Calculated properties

LDA gives B2 CoGa (Pm-3m) (+1% (111) biaxial strain) a volume of 11.3 Å³/atom. In the lab, unstrained CoGa (Pm-3m) shows a volume of 11.92 Å³/atom (diffraction). LDA predicts that Ir2Rh2Cu (Cm) (under 10 GPa pressure) has a volume of 12.8 Å³/atom. r²SCAN gives Cu2TlGaSe4 (I-42m) a volume of 23.7 Å³/atom. MS-B86bl gives Ba2CuS3 (Immm) a volume of 27.5 Å³/atom. r²SCAN gives BaAg2S2 (P-3m1) a volume of 24.1 Å³/atom. Measurements on it find a volume of 23.97 Å³/atom (diffraction). PBEsol gives zinc-blende ZnS a volume of 19.2 Å³/atom. As measured, it has a volume of 20.51 Å³/atom (diffraction). HISS predicts that NiAs-type TiSe (-2% (11-20) biaxial strain) has a volume of 16.3 Å³/atom. When unstrained TiSe (P63/mmc) is measured, the volume is 17.06 Å³/atom (diffraction). HSE12 gives Ti4In (Immm) a volume of 18.0 Å³/atom. MACE-MPA-0 (machine-learned potential) predicts that Ru3Sb2 (P-3m1) has a volume of 17.9 Å³/atom. MACE-MPA-0 (machine-learned potential) gives Sc2ZrAlC (P4/mmm) a volume of 18.2 Å³/atom. PBEsol gives Pt2CuAl (Pmmm) a volume of 13.6 Å³/atom. LDA gives Ni2AuGa (P4/mmm) a volume of 12.4 Å³/atom. BLYP predicts that ferroelectric LiNbO3 (R3c) has a volume of 11.3 Å³/atom. Experimentally, LiNbO3 (R3c) has a volume of 10.61 Å³/atom (293 K, diffraction). PET-MAD-S 1.6 (machine-learned potential) predicts that BaCa3Ge8 (R32) (-4.5% strain applied along the [0001] axis) has a volume of 24.3 Å³/atom. PET-OMAD-S (machine-learned potential) predicts that K2ZnGeCl6 (R3) has a volume of 30.6 Å³/atom. PBEsol predicts that Mg4ZnSe5 (R3m) has a volume of 25.4 Å³/atom.